Computed values

Formula  Space group  Theory  Single-crystal elastic constant C33 [GPa]  Single-crystal elastic constant C44 [GPa]  Polycrystalline Poisson's ratio ν (Hill average)  Aggregate compressional wave velocity V_P [km/s]  Transverse sound velocity v_t of the polycrystalline aggregate [km/s]  Debye temperature from elastic constants [K]  experimental value
wurtzite cadmium(II) sulfide  P63mc  LDA  101.7  15.47  0.372  4.238  1.914  221.4  C33 93.8 GPa, C44 15.04 GPa (hexagonal, single crystal, constant electric field), Poisson's ratio 0.364 (isotropic average of measured elastic constants), longitudinal speed of sound 4.5 km/s (300 K), transverse speed of sound 1.76 km/s, Debye temperature 215 K (wurtzite, calorimetric, low-temperature limit)